Calculated properties

MnNF (Pmn21) by PBEsol+U => magnetic moment 0.00 μB/atom
VSn2Se6 (C2/m), +1% uniaxial strain along [010] by vdW-DF-C09 => magnetic moment 0.13 μB/atom
Ti2ZrMoS8 (P2/m, #10) by LDA => magnetic moment 0.00 μB/atom
Co6PtNi (C2/m, #12), uniaxial strain ∥ [100]: +2.4% by BEEF-vdW => magnetic moment 1.39 μB/atom
CrGa2 (P6/mmm) by LDA (remark: doubtful: it relaxed to a cell whose proportions differ from the given one's by over 8%) => magnetic moment 0.00 μB/atom
HfPdFeGa (I-4m2, #119), +2.4% shear, axes [001] and [110] by MGGAC => magnetic moment 0.00 μB/atom
CrPt12Zn3 (P4/mmm, #123), under biaxial strain of -1.5% in the (001) plane by PBEsol => magnetic moment 0.12 μB/atom
Co2PtSiO4 (Fmm2, #42) by optB88-vdW => magnetic moment 0.75 μB/atom
orthorhombic perovskite CaVO3 by PBEsol => magnetic moment 0.05 μB/atom
PuRu (Pm-3m, #221) by PBEsol+SOC (remark: doubtful) => magnetic moment 1.92 μB/atom
ZrTa2Fe3 (P4/mmm), +2.4% biaxial strain in the (001) plane, other dimensions held by MN15-L => magnetic moment 0.53 μB/atom
BiMnO3 (C2/c, #15), ↑↓↑↓ spin stacking of (100) planes by HSE06 => magnetic moment 0.20 μB/atom; vs expt.: BiMnO3 (monoclinic distorted perovskite, C2/c): saturation moment per atom 0.72 μB (ceramic, 5 K, magnetometry)
DyAgSe2 (R-3m, #166) by HISS => magnetic moment 1.25 μB/atom
Ru2Ir9Co (P4/mmm), -1% biaxial strain in the (100) plane by optPBE-vdW (remark: doubtful) => magnetic moment 0.04 μB/atom
MgCuZn2O4 (I-42m, #121) by TM => magnetic moment 0.12 μB/atom
NbMoPt6 (P4/mmm) by r2SCAN => magnetic moment 0.38 μB/atom
Ru2Co11NiZn2 (I4/mmm, #139), under biaxial strain of +1% in the (001) plane by SOGGA11 => magnetic moment 0.67 μB/atom
C10H8Cl2CuI2N2 (P-1, #2), uniaxial strain ∥ [100]: +1.5% by r²SCAN+D3(BJ) => magnetic moment 0.04 μB/atom
WCo2 (Fd-3m, #227) by PBEsol => magnetic moment 0.11 μB/atom
Ni7Sn (P-6m2, #187) by BLYP => magnetic moment 0.29 μB/atom
MgMnAu4Zn2 (P4/mmm, #123) by PBEsol => magnetic moment 0.50 μB/atom
Ni4Ag (I4/m, #87) by PBEsol => magnetic moment 0.43 μB/atom
Co3Au3In2 (Pm) by r2SCAN => magnetic moment 0.00 μB/atom
LiMgFeO3 (Imm2, #44), uniaxial strain ∥ [001]: -0.75% by HSE06 => magnetic moment 0.00 μB/atom